Computed values

According to DFT (PBEsol), Ga₃Hf₂W (R3̄m) has an atomic volume of 16.8 Å^3/atom.
At the r2SCAN meta-GGA level, NbRu₆Ti₅ (Immm) shows an atomic volume of 14.6 Å^3/atom.
According to r2SCAN+D3(BJ), S₂SeTaTe₅Ti₃ (Pm) has an atomic volume of 25.0 Å^3/atom.
At the r2SCAN meta-GGA level, MnRuScSi₂ (I4̄m2) shows an atomic volume of 15.3 Å^3/atom.
At the DFT (PBEsol) level, In4AlP3Sb2 (Imm2) shows an atomic volume of 27.7 Å^3/atom.
According to SevenNet-0 (machine-learned potential), L12 Pd₃V has an atomic volume of 14.9 Å^3/atom. In experiments on Pd3V (I4/mmm), the volume is 14.34 Å³/atom (diffraction).
At the r2SCAN meta-GGA level, GaInOY₄ (Pm) shows an atomic volume of 25.5 Å^3/atom.
At the HSE12 level, Pb₃SSeTe₂Zn (Pm) shows an atomic volume of 31.1 Å^3/atom.
At the SevenNet-0 (machine-learned potential) level, YFeF6 (C2/m) shows an atomic volume of 14.6 Å^3/atom.
At the PET-OMat-S (machine-learned potential) level, MnO₄Rb (Pnma) shows an atomic volume of 18.8 Å^3/atom. As measured, it has a volume of 17.42 Å³/atom (diffraction).
According to PET-OMAD-S (machine-learned potential), Ga₂Hf₆N (P3̄m1) has an atomic volume of 17.8 Å^3/atom.
At the HSE06 hybrid DFT level, AuInTi (Cmcm) shows an atomic volume of 18.4 Å^3/atom.
At the DFT (PBEsol) level, AgCuIn₂S₄ (I4̄2m) shows an atomic volume of 22.2 Å^3/atom.
According to DFT (PBEsol), AlIn4NAs3Sb (Cm) has an atomic volume of 24.6 Å^3/atom.
At the MACE-MPA-0 (machine-learned potential) level, AsBa₂P₃Sb₂ (P1) shows an atomic volume of 29.0 Å^3/atom.
At the HSE06 hybrid DFT level, AuBi₂Cs₃Rb₂ (R3̄m) shows an atomic volume of 46.2 Å^3/atom.
According to r2SCAN meta-GGA, gamma′-Co₃Nb has an atomic volume of 11.7 Å^3/atom.
At the HSE06 hybrid DFT level, As₂Au₃Ba₆Sb (Immm) shows an atomic volume of 33.0 Å^3/atom.
At the rev-vdW-DF2 level, Ag₄BiO₄S₄Sb₃ (I4mm) shows an atomic volume of 17.1 Å^3/atom.
At the r2SCAN meta-GGA level, Y5Ag (P4/mmm) shows an atomic volume of 30.3 Å^3/atom.
According to DFT-LDA, As₂BiPt₂Sb (P2₁) has an atomic volume of 20.3 Å^3/atom.
At the DFT (PBEsol) level, Ag₆Pt₅ (C2/m) shows an atomic volume of 15.8 Å^3/atom.
At the DFT (PBEsol) level, ilmenite FeTiO3 (R-3) shows an atomic volume of 10.2 Å^3/atom. In the lab, FeTiO3 (R-3) shows a volume of 10.53 Å³/atom (diffraction).
According to HSE06+D3, Bi₂I₂STe (Pm) has an atomic volume of 37.5 Å^3/atom.
At the r2SCAN meta-GGA level, CHfTeZr (P3̄m1) shows an atomic volume of 17.9 Å^3/atom.
According to r2SCAN meta-GGA, ordered Al₀.₇₅Ga₀.₂₅Sb (P4̄3m) has an atomic volume of 29.4 Å^3/atom.
According to WC, Ba₆MgO₂Pb (Fm3̄m) has an atomic volume of 32.7 Å^3/atom.
At the r2SCAN meta-GGA level, AuSiY (P6̄m2) shows an atomic volume of 20.8 Å^3/atom. As measured, AuSiY (P63mc) has a volume of 20.03 Å³/atom (diffraction).
At the DFT (PBEsol) level, ordered Zr₀.₂Ti₀.₈Fe (P4/mmm) shows an atomic volume of 13.0 Å^3/atom.
According to PET-OMat-S (machine-learned potential), L12 Ag₃Au has an atomic volume of 17.8 Å^3/atom.
According to DFT (PBEsol), AlCu₃Ti₂ (Cmmm) has an atomic volume of 13.6 Å^3/atom.
At the HSE06 hybrid DFT level, Al₃InP₂Sb₂ (R3m) shows an atomic volume of 26.0 Å^3/atom.